Computed values

CaLi₂ (space group P6₃/mmc); DFT-r2SCAN; cell volume per atom: 29 Å3/atom [lab value: CaLi2 (Fd-3m): volume = 28.94 Å³/atom (diffraction)]
BeIrMnSi (space group F-43m); DFT-r2SCAN; cell volume per atom: 12 Å3/atom
NaCaBi (space group F-43m); DFT-HSE06; cell volume per atom: 35 Å3/atom
CsPt₂S₃ (space group R-3m); DFT-PBE; cell volume per atom: 27 Å3/atom
KNbO₂ (space group P6₃/mmc); HSEsol; cell volume per atom: 12 Å3/atom
Cs₃TaTe₄ (space group Cmc2₁); DFT-PBE; cell volume per atom: 51 Å3/atom
Bi₃CaO₄Te₂ (space group C2), spin-restricted; DFT-r2SCAN; cell volume per atom: 21 Å3/atom
NbRe (space group Fd-3m); DFT-r2SCAN; cell volume per atom: 16 Å3/atom
Ti2VN3 (space group I4/mmm), no spin; DFT-r2SCAN; cell volume per atom: 9 Å3/atom
LiPt (space group Pm-3m); DFT-r2SCAN; cell volume per atom: 12 Å3/atom [lab value: LiPt (P-6m2): volume = 13.62 Å³/atom (diffraction)]
Cs3Au3Sb2 (space group R-3m); DFT-r2SCAN; cell volume per atom: 38 Å3/atom
O₇P₂V (space group I2₁2₁2₁); r²SCAN+U; cell volume per atom: 13 Å3/atom [lab value: O7P2V (P21): volume = 12.38 Å³/atom (diffraction)]
Cl₄Cu₂Pd (space group C2/m); r²SCAN+rVV10; cell volume per atom: 20 Å3/atom
O₃Rb₂Ti (space group Cmcm); DFT-r2SCAN; cell volume per atom: 17 Å3/atom
Nb₂CH (space group P3m1); DFT-r2SCAN; cell volume per atom: 11 Å3/atom
Ca₃Cr₈O₁₆Zn (space group P-4m2); r²SCAN+U; cell volume per atom: 11 Å3/atom